crystal & symmetry & theory & remark & formation energy [eV per atom] & expt. \\
\hline
NiAgIn4 & P4/mmm & AM05 & - & -0.08 & - \\
Ag2HgI4 & P-42m & GGA-PBEsol & - & -0.42 & - \\
ZrSn2S6 & R-3 & vdW-DF & - & -0.85 & - \\
CePdP & P6_3/mmc & GGA-PBEsol & - & -1.20 & - \\
Rb2KPdCl6 & I4/m & vdW-DF3-opt1 & - & -1.54 & - \\
YWN3 & P2_1/m & GGA-PBEsol & - & -1.11 & - \\
GaAl3P3As & Pm & r²SCAN+SOC & - & -0.65 & - \\
Pd7Li & Fm-3m & PET-MAD-S 1.6 (machine-learned potential) & - & -0.17 & - \\
Rb2ZnF6 & Fm-3m & HSE & - & -1.87 & - \\
beta-PbO & Pbcm & r²SCAN+rVV10 & - & -1.27 & formation enthalpy -218 kJ/mol (298 K, yellow form) \\
Ti2N & P-3m1 & AM05 & - & -1.37 & Ti2N (P42/mnm): formation enthalpy -397.4 kJ/mol (handbook value quoted as experimental) \\
LaLi4In & Cmmm & r²SCAN+SOC & - & -0.19 & - \\
CdZn4S3Se2 & R3m & PET-OMAD-S (machine-learned potential) & - & -0.70 & - \\
YAsO2S & P3m1 & r²SCAN & - & -1.97 & - \\
CaCl2 & Pbcn & GGA-PBEsol & - & -2.45 & CaCl2 (hydrophilite, Pnnm): formation enthalpy -795 kJ/mol (298 K) \\
Pd5Zn & Cmmm & HSE & - & -0.33 & - \\
rock-salt InSe & - & PET-MAD-S 1.6 (machine-learned potential) & doubtful: it includes the strain energy of another functional's geometry & -0.55 & InSe (phase not stated): formation enthalpy -28 kcal/mol (298 K) \\
Pd2Au2Zn & I4/mmm & BEEF-vdW & - & -0.30 & - \\
BaNiRhGe2 & I-4m2 & GGA-PBEsol & - & -0.59 & - \\
Ba2LiO2Br & R-3m & r²SCAN+D4 & - & -2.55 & - \\
pilsenite (Bi4Te3) & R-3m & r²SCAN & - & -0.19 & - \\
Ra3BaO4 & Cmmm & r²SCAN+D4 & - & -2.63 & - \\
MgCdSn2Sb4 & I-4 & SevenNet-l3i5 (machine-learned potential) & - & -0.10 & - \\
AgBC4N4 & P-43m & vdW-DF3-opt2 & - & 0.30 & - \\
ZrZn2Ga & Fm-3m & MS-PBEl & - & -0.08 & - \\
ReMo2S4SeTe & Cm & SCAN & doubtful: it includes the strain energy of another functional's geometry & -0.58 & - \\
VCrTi2Ta2C6 & C2 & GGA-PBEsol & doubtful: it relaxed to a cell whose proportions differ from the given one's by over 8% & -0.60 & - \\
CaCN2 & R-3m & DFT-LDA & - & -1.07 & formation enthalpy -84 kcal/mol (298 K) \\
HgMg4SSe4 & R3m & HSE & - & -1.21 & - \\
CdSnO2 & I-42d & r²SCAN & - & -0.99 & - \\
BaPdGa & P-6m2 & GGA-PBEsol & - & -0.58 & - \\
Hf2NbSb & P4/mmm & MS1 & - & -0.39 & - \\